DFT results

Mg6SeTe5 in Cmmm, (001) in-plane biaxial strain of +2.4%
functional: HSE06@PBE
calculated minimum direct band gap: 1.058 eV

InPS4 in I-4
functional: PBEsol
calculated minimum direct band gap: 2.386 eV
lab value: band gap 3.44 eV

zircon-type hafnium silicate, +3.6% uniaxial deformation along [100]
functional: HSE06@PBE
calculated minimum direct band gap: 7.419 eV

sodium niobate in Amm2
functional: GW (G0W0@PBEsol)
calculated minimum direct band gap: 4.588 eV
lab value: NaNbO3 (Pbcm): smallest direct gap 4.45 eV (295 K, spectroscopic ellipsometry)